ReAlGe [P4/nmm] / r2SCAN+rVV10 / bulk modulus: 210 GPa
CoPt3O6 [Cmmm] / r2SCAN+U / bulk modulus: 221 GPa
Hf2ZnSb3 [P-4m2] / r2SCAN / bulk modulus: 97 GPa
In3Te2 [R-3m] / r2SCAN+rVV10 / bulk modulus: 37 GPa
Sr3Ti5O12 [Ia-3d] / r2SCAN+U / bulk modulus: 120 GPa
BiSc2O2 [I4/mmm] / r2SCAN / bulk modulus: 86 GPa
NaBiTe2 [R-3m] / r2SCAN+rVV10 / bulk modulus: 32 GPa
orthorhombic barium disilicide / r2SCAN / bulk modulus: 34 GPa; vs observed: bulk modulus = 27.94 GPa (powder, high-pressure X-ray diffraction)
Cu3GaTe4 [Pmn2_1] / r2SCAN+rVV10 / bulk modulus: 61 GPa
CaCu2O3 [Cmmm] / r2SCAN+U / bulk modulus: 120 GPa
A-site-ordered perovskite YCu3Cr4O12 / r2SCAN+U / bulk modulus: 230 GPa
ScNb4C4 [C2/m] / r2SCAN / bulk modulus: 227 GPa